[rVV10] ordered NbMoS1.5Se2.5 in Cm, #8, 2D slab, layer number N = 1 (remark: doubtful: the gap is so narrow that the bands may be crossed or inverted): calculated Eg = 0.1 eV
[r2SCAN+SOC] Ca8In2Pt in P-1, #2: N(E) within ~0.4 eV of EF = 0.671 states/eV per atom
[PBEsol] NSSc4 in C2/m, #12, (010)-oriented surface, 5.0 Å slab: workfunction = 3.1 eV
[CHGNet 0.3.0 (machine-learned potential)] CaNi4Sn2 in I4/mcm, (101) surface, 10.9 Å film: γ_surf = 0.9 J/m2
[r2SCAN] VOs in Pm-3m (remark: doubtful: a missing or small moment may come from starting with too little spin, or none): N(E) within ~0.4 eV of EF = 1.191 states/eV per atom
[HSE06] AgGaO2 in Pna21, (010) surface, 7.1 Å film: γ_surf = 1.0 J/m2
[r2SCAN] O5Ta2 in Cmmm, #65, neutral carbon interstitial defect, relative to the pure elements, supercell of 28 atoms: defect formation energy = 3.8 eV
[HSE06] Ga3Al3PAs5 in P1, neutral Ga-on-Al antisite (site 2 of 3), 24-atom cell: calculated largest eigenvalue gap in the neighborhood of the Fermi level = 2.007 eV, calculated energy separation between the highest filled and lowest empty states = 2.007 eV
[r2SCAN] Na2PdS2 in Cmc2_1, #36, cadmium-for-sodium substitution (7-fold site), 1/12 substitution (remark: doubtful): c-axis lattice parameter = 10.77 Å
[optB88-vdW] Ag3Au2 in C2/m, #12: N(E) within ~0.4 eV of EF = 0.249 states/eV per atom
[LDA] O6Sr2TaY in P2_1/c, #14, (010)-oriented surface, 8.8 Å slab: EA = 2.2 eV
[HSE06] Ni5Pd4 in I4/mmm, #139, neutral vacancy on the nickel sublattice (next to 8 Ni and 4 Pd), 27-atom simulation cell (remark: doubtful: the cells may be in different spin or electronic states, so their differences needn't come from the stated change): N(E) within ~0.4 eV of EF = 0.376 states/eV per atom, spin polarisation in the vicinity of the Fermi level = -47.64 %, total magnetic moment per cell = 16.87 Bohr magnetons, highest spin magnetic moment among all atomic sites = 1.273 Bohr magnetons
[PBEsol+SOC] BrC2CsN2Ni in I4/mmm, #139: net spin moment = 0.1 Bohr magnetons per atom
[PBEsol] ClCsF6 in R-3m, #166: calculated Eg = 3.3 eV
[PET-OMat-S (machine-learned potential)] Ta7Mo in R-3m, (11-20) surface, 4.6 Å film: γ_surf = 2.3 J/m2
[PBEsol] IrPt3Si4 in Pm, #6, silver-for-platinum substitution (site 3 of 3), x_Ag = 16.7%: N(E) within ~0.4 eV of EF = 0.236 states/eV per atom
[HSE12s] CaNi4O8 in R-3m, #166: N(E) within ~0.4 eV of EF = 0.000 states/eV per atom, highest spin magnetic moment among all atomic sites = 1.782 Bohr magnetons
[r2SCAN] BaSr2Zn in P4mm: unit cell dimension a = 4.101 Å, c-axis lattice parameter = 10.54 Å
[PBEsol] Ba2O6SrW in C2/m, #12, (010)-oriented surface, 9.0 Å slab: EA = 2.8 eV
[LDA] CoSe2, thin (100)-oriented layer, t ≈ 9 Å, outermost Se atoms replaced with S: workfunction = 5.2 eV
[PBEsol] CoAu8 in I4/mmm, (100) surface, 17.4 Å film (remark: not the ground state; doubtful): N(E) within ~0.2 eV of EF = 0.770 states/eV per atom, spin polarisation in the vicinity of the Fermi level = -65.12 %
[HSE06] B3Si in Imma: calculated largest eigenvalue gap in the neighborhood of the Fermi level = 2.153 eV, calculated energy separation between the highest filled and lowest empty states = 2.153 eV; vs measured: band gap 2.0 eV (diffuse reflectance)
[HSE06] Ge2LaNi in Cmcm, #63, (001)-oriented surface, 6.3 Å slab (remark: doubtful: it includes the strain energy of another functional's geometry): γ_surf = 1.2 J/m2
[r2SCAN+SOC] Ag2Ca3 in P4/mbm, #127, (100)-oriented surface, 4.0 Å slab: workfunction = 2.7 eV